According to optB88-vdW, In2 Li2 Se6 Si1 (space group Cc) has a cell parameter a of 12.781 Å, a unit cell dimension b of 7.397 Å, a lattice parameter c of 12.743 Å and a β of 110.12 °. Experiment gives In2 Li2 Se6 Si1 (Cc) a = 12.621, b = 7.379, c = 12.58 Å (single crystal, 296 K, single-crystal diffraction, on the paper's own axes). At the revPBE level, Ba2ZnSi2O7 (space group C2/c) shows a cell parameter a of 8.597 Å, a unit cell dimension b of 10.938 Å, a lattice parameter c of 8.614 Å and a β of 110.79 °. At the LAK level, CoSb3 (space group Im-3) shows a cell parameter a of 9.250 Å. Experimentally, it has a = 9.039 Å (skutterudite, 298 K). At the B3LYP level, Gd3Ga5O12 (space group Ia-3d) shows a cell parameter a of 12.492 Å. In experiments on it, a = 12.383 Å (cubic, single crystal). According to hybrid DFT (HSE06), Th3P4-type La<sub>3</sub>Te<sub>4</sub> has a cell parameter a of 9.651 Å. In the lab, it shows a = 9.628 Å (diffraction). According to RPBE, c-Zr<sub>3</sub>N<sub>4</sub> has a cell parameter a of 6.836 Å. Experimentally, it has a = 6.74 Å (powder). According to hybrid DFT (HSE06), Au1 I3 Rb1 (space group C2/m) has a cell parameter a of 13.313 Å, a unit cell dimension b of 7.981 Å, a lattice parameter c of 9.314 Å and a β of 115.11 °. When it is measured, a = 13.447, b = 7.873, c = 8.767 Å (single crystal, 200 K, single-crystal X-ray diffraction, on the paper's own axes). According to DFT (r2SCAN), Tl2O3 (space group Ia-3) has a cell parameter a of 10.612 Å. When it is measured, a = 10.59 Å (D5_3 (bixbyite type), diffraction). At the DFT (r2SCAN) level, AlB2-type YB2 (space group P6/mmm) shows a cell parameter a of 3.301 Å and a lattice parameter c of 3.863 Å. In experiments on it, a = 3.298 Å (AlB2 type). According to HSEsol, Mo2S3 (space group P21/m) has a cell parameter a of 6.039 Å, a unit cell dimension b of 3.141 Å, a lattice parameter c of 8.545 Å and a β of 102.47 °. At the optB86b-vdW level, cubic CsSnCl3 (space group Pm-3m) shows a cell parameter a of 5.540 Å. Experimentally, it has a = 5.589 Å (powder XRD). According to r²SCAN0, infinite-layer LaNiO<sub>2</sub> has a cell parameter a of 3.961 Å and a lattice parameter c of 3.344 Å. Measurements on it find a = 3.958, c = 3.363 Å (infinite-layer tetragonal, 300 K, powder XRD). According to revPBE+D3, Th3P4-type La<sub>3</sub>Se<sub>4</sub> has a cell parameter a of 8.938 Å. In the lab, La3Se4 (I-43d) shows a = 9.048 Å (Th3P4 type). At the RPBE level, delta-CsPbI<sub>3</sub> shows a cell parameter a of 11.640 Å, a unit cell dimension b of 5.021 Å and a lattice parameter c of 18.736 Å. As measured, it has a = 10.455, b = 4.801, c = 17.773 Å (powder X-ray diffraction, on the paper's own axes). At the hybrid DFT (HSE06) level, TbInO3 (space group P63cm) shows a cell parameter a of 6.310 Å and a lattice parameter c of 12.259 Å. Measurements on it find a = 6.319, c = 12.295 Å (hexagonal YMnO3 type). At the vdW-DF-cx level, hexagonal close-packed Lu shows a cell parameter a of 3.448 Å and a lattice parameter c of 5.352 Å. In experiments on Lu (P63/mmc), a = 3.505, c = 5.549 Å. According to vdW-DF3-opt2, As2 La1 Pd2 (space group I4/mmm) has a cell parameter a of 4.324 Å and a lattice parameter c of 10.402 Å. According to DFT-PBEsol, Ba1 F4 Mn1 (space group Cmc2<sub>1</sub>) has a cell parameter a of 4.204 Å, a unit cell dimension b of 15.046 Å and a lattice parameter c of 5.912 Å. Measurements on it find a = 4.219, b = 15.098, c = 6.001 Å (245 K, diffraction, on the paper's own axes). According to hybrid DFT (HSE06), Eu1 Li1 P1 Se4 (space group Ama2) has a cell parameter a of 9.820 Å, a unit cell dimension b of 9.973 Å and a lattice parameter c of 7.599 Å. Experimentally, it has a = 10.559, b = 10.415, c = 6.492 Å (crystal structure refinement, on the paper's own axes). According to revTPSS, Ni1 Si3 Y1 (space group Cmmm) has a cell parameter a of 3.902 Å, a unit cell dimension b of 20.888 Å and a lattice parameter c of 3.913 Å. As measured, it has a = 3.93, b = 21.021, c = 3.96 Å (single crystal, single-crystal X-ray diffraction, on the paper's own axes). At the r²SCANh level, Ga1 P1 shows a cell parameter a of 5.448 Å. Measurements on Ga1 P1 (F-43m) find a = 5.45 Å (cubic, 298 K). At the DFT (LDA) level, D024 TiNi<sub>3</sub> shows a cell parameter a of 4.977 Å and a lattice parameter c of 8.126 Å. Experiment gives it a = 5.09, c = 8.29 Å (DO24). At the BLYP level, RbBiGeS4 (space group P21/c) (remark: it relaxed far from the starting structure) shows a cell parameter a of 7.033 Å, a unit cell dimension b of 7.682 Å, a lattice parameter c of 18.554 Å and a β of 105.13 °. At the RPBE level, B1 Co1 (space group Pnma) shows a cell parameter a of 5.204 Å, a unit cell dimension b of 3.078 Å and a lattice parameter c of 3.940 Å. As measured, B1 Co1 (Pnma) has a = 5.25, b = 3.042, c = 3.956 Å (powder X-ray diffraction, on the paper's own axes).